Computed values

1. GaAl4N5 (I4/m), +1% uniaxial strain along [001]: hybrid DFT (HSE06) theoretical direct band gap 5.181 eV
2. triclinic ordered KTa0.5Nb2.5O8 (P1): r²SCANh theoretical direct band gap 4.260 eV
3. trigonal ordered Cd0.25Zn0.75S0.75Te0.25 (P3m1): r²SCAN0 theoretical direct band gap 2.085 eV
4. rhombohedral Pb4CdSTe4 (R-3m), biaxial ε_∥ = -0.8%, (0001) plane: hybrid DFT (HSE06) theoretical direct band gap 1.114 eV, strain energy E_s 0.880 meV/atom, mean biaxial stress (tension positive) -0.565 GPa
5. CsRbCd2P2 (P-3m1), on the lattice of CsKCd2P2: WC theoretical direct band gap 0.290 eV
6. trigonal ordered ZrS1.5Se0.5 (P-3m1): DFT (r2SCAN) theoretical direct band gap 1.118 eV
7. rhombohedral CdAl4As4S (R3m), biaxial ε_∥ = +1%, (10-10) plane: DFT (PBEsol) theoretical direct band gap 1.289 eV
8. hexagonal RbCuSe (rubidium copper selenide) (P-6m2): DFT (r2SCAN) theoretical direct band gap 0.557 eV
9. AlBN2 (R3m): DFT (PBEsol) theoretical direct band gap 3.655 eV
10. trigonal Ca2MgS3 (calcium magnesium sulfide) (P-3m1): M08-HX theoretical direct band gap 6.634 eV
11. hexagonal MgO (magnesium oxide) (P6_3mc): mTASK theoretical direct band gap 6.422 eV; vs measured: MgO (Fm-3m): band gap = 8.0 eV (probably optical gap)
12. trigonal ordered Mg0.375Zn0.625S0.625Te0.375 (P3m1): M06-2X theoretical direct band gap 3.752 eV
13. tetragonal ordered Mg0.5Cd0.25Hg0.25Se (I-4): hybrid DFT (HSE06) theoretical direct band gap 2.042 eV
14. rhombohedral bismuth ferrite, biaxial ε_∥ = -3%, (0001) plane: hybrid DFT (HSE06) theoretical direct band gap 3.697 eV, maximum local spin moment 4.040 Bohr magnetons, strain energy E_s 23.53 meV/atom, mean biaxial stress (tension positive) -10.40 GPa; vs measured: unstrained BiFeO3 (rhombohedrally distorted perovskite, R3c): ordered moment = 4.11 μB (single crystal, for Fe)
15. trigonal Li2RhO2F (P-3m1): r²SCAN50 theoretical direct band gap 7.574 eV
16. cubic indium nitride, biaxial ε_∥ = -1.6%, (001) plane: hybrid DFT (HSE06) theoretical direct band gap 0.537 eV; vs measured: unstrained InN (zincblende, F-43m): band gap = 0.61 eV (direct)
17. rhombohedral ordered Cd0.2Hg0.2Zn0.6Te (R3m): hybrid DFT (HSE06) theoretical direct band gap 1.214 eV
18. cubic perovskite barium zirconate, shear strain of +3% between the [110] and [001] directions: DFT (PBEsol) theoretical direct band gap 3.191 eV; vs measured: unstrained BaZrO3 (cubic perovskite, Pm-3m): smallest direct gap = 4.86 eV (UV-visible transmittance)
19. cubic RhPS (P2_13): DSH theoretical direct band gap 2.319 eV
20. BSe (Fmm2): r²SCAN+D3(BJ) theoretical direct band gap 3.274 eV
21. SrCdO2 (P3121): optB86b-vdW theoretical direct band gap 1.513 eV
22. tetragonal In5Ga2Sb7 (indium gallium antimonide) (I-4m2): r²SCAN0 theoretical direct band gap 0.974 eV
23. monoclinic K2HOCl (P2_1/m), uniaxial strain ε = +2% along [001]: DFT (r2SCAN) theoretical direct band gap 4.458 eV
24. monoclinic In2Hf2O7 (indium hafnium oxide) (C2/m): hybrid DFT (HSE06) theoretical direct band gap 4.286 eV